First-principles data

Zn2C in No. 194 | LDA | atomic volume: 13.3 Å^3/atom
potassium metagallate (KGaO2) in No. 33 | HSE06 | atomic volume: 15.5 Å^3/atom [lab value: KGaO2 (Pbca): volume = 15.07 Å³/atom (diffraction)]
Ti4TaCo3 in P4/mmm, +1.6% uniaxial strain along [110] | r2SCAN+rVV10 | atomic volume: 14.0 Å^3/atom
LiYPtSn in No. 216 | PET-OMat-S+D3(BJ) (machine-learned potential) | atomic volume: 18.3 Å^3/atom